DFT results

SbAsO5 (space group C2/c) by GGA-PBE => volume per atom 14.0 Å^3/atom [experiment: SbAsO5 (P212121): volume 14.04 Å³/atom (diffraction)]
alpha-ZrNBr by PBE+D3(BJ) => volume per atom 21.4 Å^3/atom [experiment: volume 21.37 Å³/atom (diffraction)]
cubic Ba4Zr3TiO12 (space group Im-3m) by r2SCAN+D3(BJ)-ATM => volume per atom 14.2 Å^3/atom
SnGeSi4O12 (space group C2) by rigid-ion Morse (force field) => volume per atom 14.1 Å^3/atom
B11 ZrAg by r²SCAN => volume per atom 20.0 Å^3/atom [experiment: volume 19.85 Å³/atom (diffraction)]
Cs2SnI6 double perovskite by GGA-PBE => volume per atom 48.5 Å^3/atom [experiment: volume 43.67 Å³/atom (293 K, diffraction)]
rock-salt BaTe by r2SCAN+D3(BJ) => volume per atom 43.3 Å^3/atom [experiment: volume 42.62 Å³/atom (diffraction)]
monoclinic CaY2Se4 (space group P2/m) by PET-OMat-S (machine-learned potential) => volume per atom 28.8 Å^3/atom